## Ni3Sn4 in C2/m
optB88-vdW results
theoretical band gap: 0.00 eV
experimental value: band gap 0 eV (metallic, no gap)

## GaAl2P3 in I-4m2
PBE+D3 results
theoretical band gap: 1.61 eV

## TiZr2N3 in P-3m1, (10-10) surface, 11.0 Å film
GGA-PBE results
theoretical band gap: 0.00 eV

## MgCdSSe in P3m1
HSE06@PBE results
theoretical band gap: 2.53 eV

## Sn₃ZnO₄ in Pmm2, two-dimensional crystal, 2-layer slab
LDA results
theoretical band gap: 1.28 eV

## CaAgGaSb₂(112̄0) surface in P3m1, 6.8 Å thick
GGA-PBEsol results
remark: doubtful: the gap is so narrow that the bands may be crossed or inverted
theoretical band gap: 0.13 eV

## Mg₃ZnCd₂Te₆(010) surface in Cm, 13.6 Å thick
HSE06@PBE results
theoretical band gap: 2.49 eV

## Pb₂SnS₂Se(112̄0) surface in P3m1, 6.4 Å thick
HSEsol results
theoretical band gap: 0.89 eV

## Li₄AgCl₅(100) surface in I4/mmm, 3.7 Å thick
HSE results
theoretical band gap: 4.75 eV

## ordered Sn₀.₅Ge₀.₅S in Pmc2₁, two-dimensional crystal, 5-layer slab
LDA results
theoretical band gap: 0.00 eV

## ZrSnS4 in C2/m, sheet, 2 layers
HSEsol results
theoretical band gap: 0.97 eV

## hexagonal diamond (carbon), (0001) slab, H-terminated 18.7 Å slab
GGA-PBE results
theoretical band gap: 2.25 eV
experimental value: bulk C (phase not stated): band gap 5.4 eV

## Al₄PAs₂Sb(112̄0) surface in R3m, 8.1 Å thick
HSEsol results
theoretical band gap: 1.49 eV

## AlN in F-43m, (110) surface, 9.3 Å film
GGA-PBEsol results
theoretical band gap: 2.62 eV
experimental value: bulk AlN (zincblende, F-43m): band gap 5.34 eV

## Al2B3P5 in Cm, (010) surface, 3.4 Å film
HSE06@PBE results
theoretical band gap: 2.33 eV

## Li₂Si(112̄0) surface in R3̄m, 6.5 Å thick
r²SCAN results
theoretical band gap: 0.00 eV

## YbZrSi₂ in Amm2
GGA-PBE results
remark: 4f levels left out
theoretical band gap: 0.00 eV

## Pb2SeTe in R-3m
HSE06@PBE results
theoretical band gap: 0.94 eV
experimental value: PbSe0.5Te0.5 (alloy, Fm-3m): band gap 0.3 eV (300 K, optical gap)

## zirconium trialuminide in Fmmm
r²SCAN results
theoretical band gap: 0.00 eV
experimental value: ZrAl3 (tetragonal, I4/mmm): band gap 0 eV (a metal, no gap)

## Sr₂CuO₄, film with its surfaces parallel to the (001) planes, ~12 Å thick, indexed on the ordered crystal's axes, outermost Sr replaced by Ba
HSE results
theoretical band gap: 0.00 eV

## AlBN₂ in Imm2
LDA results
theoretical band gap: 2.18 eV

## AlBNSb(112̄0) surface in R3m, 10.2 Å thick
GGA-PBEsol results
theoretical band gap: 0.00 eV

## RuNi₂Al₃(100) surface in Cmmm, 4.0 Å thick
r²SCAN results
theoretical band gap: 0.00 eV

## MgCd2Zn3Se6 in P31m
GGA-PBE results
remark: doubtful: the cell isn't fully relaxed
theoretical band gap: 0.94 eV

## VW₂Si₆(110) surface in Immm, 8.8 Å thick
GGA-PBE results
theoretical band gap: 0.00 eV

## ordered Hf₀.₅Zr₀.₅O₂(010) surface in Pc, 5.0 Å thick
HSE06@PBE results
theoretical band gap: 5.19 eV

## CdHgTe2 in Pmc21, (110) surface, 11.9 Å film
HSE results
theoretical band gap: 1.42 eV

## Li5AlO4 in Pmmn, (010) surface, 6.4 Å film
GGA-PBEsol results
theoretical band gap: 3.17 eV

## CoCrSi₂(001) surface in P2₁, 9.0 Å thick
r²SCAN results
theoretical band gap: 0.00 eV

## Co₂AgCu₄(100) surface in C2/m, 5.3 Å thick
vdW-DF-C09 results
theoretical band gap: 0.00 eV

## AuNiPdSn(112̄0) surface in P3m1, 6.0 Å thick
GGA-PBEsol results
theoretical band gap: 0.00 eV

## chalcopyrite zinc germanium diarsenide
LDA results
theoretical band gap: 0.23 eV
experimental value: band gap 1.15 eV (chalcopyrite, at Γ)